DFT results

r²SCAN gives a N atom occupying an O lattice site in La₂O₃ [P6/mmm, hexagonal] (on 1 of 18 sublattice sites) a net spin moment of the cell of 1 μB and a largest spin moment on one atom of 0.746 μB.
PBE predicts that BeZn₂S₂Te [Imm2, orthorhombic] has a formation energy of -0.66 eV/atom.
PBE predicts that Sc2TaNbN4 [P-6m2] has a formation energy of -1.66 eV/atom.
PBE gives a (010) slab of Zn₄S₂SeTe [Cm, monoclinic] (film thickness 8.1 Å) a mean distance to the nearest neighbour of 2.365 Å, a distance between the film's outermost nuclei of 6.950 Å and a shortest distance between two atoms of 2.283 Å.
Experiment gives ZnGeAs2 (chalcopyrite, I-42d) an electron affinity of 4.2 eV. r²SCAN gives a (112̄0) slab of ZnGeAs₂ [R3m, rhombohedral] (film thickness 8.0 Å) an electron affinity of 4.70 eV.
PBEsol gives a (100) slab of NiCu [C2/m, monoclinic] (film thickness 16.2 Å) a mean distance to the nearest neighbour of 2.437 Å, a distance between the film's outermost nuclei of 14.24 Å and a shortest distance between two atoms of 2.394 Å.
PBEsol predicts that a (100) slab of tetragonal BaFe₂As₂ [I4/mmm, tetragonal] (film thickness 11.7 Å) (remark: doubtful) has a density of states within about 0.2 eV of the Fermi level of 1.144 states/eV per atom.
r²SCAN predicts that a film with its surfaces parallel to the (100) planes of HfO₂ (thickness t ≈ 9 Å) has an electron affinity of 1.45 eV.
PBEsol gives a (112̄0) slab of InGaN₂ [P3m1, trigonal] (film thickness 6.6 Å) an ionization energy of 5.45 eV.
PBE predicts that a (112̄0) slab of CuPt-ordered InGaSb₂ [R3m, rhombohedral] (film thickness 6.6 Å) has a density of states within about 0.2 eV of the Fermi level of 0.084 states/eV per atom.
r2SCAN+rVV10 predicts that a film with its surfaces parallel to the (111) planes of YIn₃ (thickness ~10 Å, Al replacing the outermost In atoms) has a calculated band gap of 0.00 eV.
r²SCAN predicts that a N atom occupying a S lattice site (site 3 of 3) in Cd₄S₃Se [R3m, rhombohedral] (on 1 of 12 sublattice sites) has a calculated gap between filled and empty levels of 0.000 eV.
r²SCAN gives neutral H in an interstitial position in Hf₃ZrO₈ [I4̄2m, tetragonal] (24-atom cell, chemical potentials of the pure elements) a formation energy of 3.19 eV.
PBEsol gives the (10-10) surface of TiSiC2 [P63mc] (14.0 Å film) a surface energy of 2.06 J/m2.
PBEsol gives a film with its surfaces parallel to the (001) planes of TiO₂ (thickness t ≈ 9 Å) an electron affinity of 4.03 eV.
PBEsol gives Ge₅Si₁₁ [Pm, monoclinic] a calculated widest gap near the Fermi level of 0.361 eV and a calculated gap between filled and empty levels of 0.361 eV.
PBE+D3 gives a (112̄0) slab of Ga₃AlAs₂Sb₂ [P3m1, trigonal] (film thickness 6.3 Å) an electron affinity of 4.38 eV.
PBE predicts that TaTiO₄ [Cmmm, orthorhombic] has a density of states within about 0.2 eV of the Fermi level of 0.528 states/eV per atom, a spin polarisation near the Fermi level of 56.79 % and a largest spin moment on one atom of 0.496 μB.
LDA predicts that a (010) slab of monoclinic Ga₂Se₃ (film thickness 18.0 Å) (remark: doubtful: it includes the strain energy of another functional's geometry) has a surface energy of 0.47 J/m2.
When WSi2 (I4/mmm) is measured, the work function is 4.7 eV (approximate mid-value of reported values). LDA gives a (112̄0) slab of hexagonal WSi₂ (film thickness 3.1 Å) (remark: doubtful) a work function of 4.83 eV.
r²SCAN gives a (112̄0) slab of ScTlS₂ [P6₃/mmc, hexagonal] (film thickness 9.3 Å) an ionization energy of 4.52 eV.
r2SCAN+rVV10 predicts that an I atom occupying a Br lattice site in RuBr₃ [P6₃/mcm, hexagonal] (on 1 of 18 sublattice sites) (remark: doubtful) has a density of states within about 0.4 eV of the Fermi level of 0.571 states/eV per atom.
PBE+D3 gives a nanosheet of SnSSe [Pm, monoclinic] (1-layer slab) an electron affinity of 5.44 eV.
r²SCAN predicts that an O atom occupying a N lattice site (next to 6 Al) in Al₃GaN₄ [Pm3̄m, cubic] (on 1 of 16 sublattice sites) (remark: doubtful) has a net spin moment of the cell of 0.344 μB and a largest spin moment on one atom of 0.056 μB.
PW91 gives a (112̄0) slab of Ga₂AlP₂Sb [P3m1, trigonal] (film thickness 8.1 Å) a calculated smallest direct gap of 1.282 eV.
PBE gives MoRu [Pm-3m] a volume of 15.1 Å³/atom.
PBE gives In substituting for Li in β-LiAl [Fd-3m] (1 in 16) a lattice constant a of 6.417 Å, a mean distance from the doped site to its 8 nearest neighbours of 2.841 Å and a change in volume per atom of 3.022 %.
PBEsol predicts that a neutral Al vacancy (site 4 of 4) in Ga₂Al₄PAs₅ [P3m1, trigonal] (36-atom cell, chemical potentials of the pure elements) (remark: doubtful) has a formation energy of 3.76 eV.
PBEsol gives a (100) slab of KCo₂SbAs [I4mm, tetragonal] (film thickness 7.6 Å) a mean distance to the nearest neighbour of 2.509 Å, a distance between the film's outermost nuclei of 6.212 Å and a shortest distance between two atoms of 2.169 Å.
PBEsol predicts that LiCoAs [P4/nmm, tetragonal] has a density of states within about 0.4 eV of the Fermi level of 0.666 states/eV per atom.
r²SCAN predicts that a nanosheet of Nb₂S₃Te [Pmn2₁, orthorhombic] (1-layer slab) has a density of states within about 0.2 eV of the Fermi level of 0.726 states/eV per atom.
In experiments on NiSi2 (Fm-3m), the volume is 13.17 Å³/atom (diffraction). r²SCAN gives NiSi₂ [I4/mcm, tetragonal] a volume of 12.2 Å³/atom.